Computed values

B1 indium(III) nitride
functional: optB88-vdW
longitudinal sound speed in the polycrystalline material: 5.935 km/s
transverse elastic wave velocity in the polycrystal: 3.446 km/s
Debye temperature from elastic constants: 481.2 K
measured: InN (P63mc): Debye temperature 660 K (298 K)

rhenium vanadium sulfide ReVS₄ [P3̄m1]
functional: PBE+D3(BJ)
mass density: 6.148 g/cm^3
mean nearest-neighbor separation: 2.365 Å
lattice constant a: 3.139 Å
c-axis length: 23.12 Å
⟨d⟩ from the Re site to its 6 NNs: 2.395 Å

In<sub>2</sub>TeS [#69], +1.6% uniaxial deformation along [001], cell otherwise fixed
functional: PBEsol
calculated bandgap: 0.00 eV

KMnO₄Sb [R3̄]
functional: r2SCAN
maximum atom-resolved spin moment: 4.500 μB

Mg<sub>4</sub>ZnS<sub>5</sub> [#12]
functional: PBE
⟨d⟩ from the S site to its 6 NNs: 2.601 Å

ThAl2 [P6/mmm], +1.2% uniaxial strain along [0001]
functional: LDA+SOC
volume per atom: 22.4 A^3/atom
measured: unstrained ThAl2 (P6/mmm): volume 23.13 Å³/atom (diffraction)

BaSrAu<sub>10</sub> [#191], +0.8% uniaxial strain parallel to [0001]
functional: PET-MAD-S 1.6 (machine-learned potential)
volume per atom: 21.9 A^3/atom

rocksalt strontia [#225], +2% uniaxial deformation along [001], cell otherwise fixed
functional: GW (G0W0 from PBE)
calculated E<sub>g</sub> (direct): 5.018 eV
measured: unstrained SrO (NaCl type, Fm-3m): smallest direct gap 5.79 eV (single crystal, 2 K, direct gap at X point)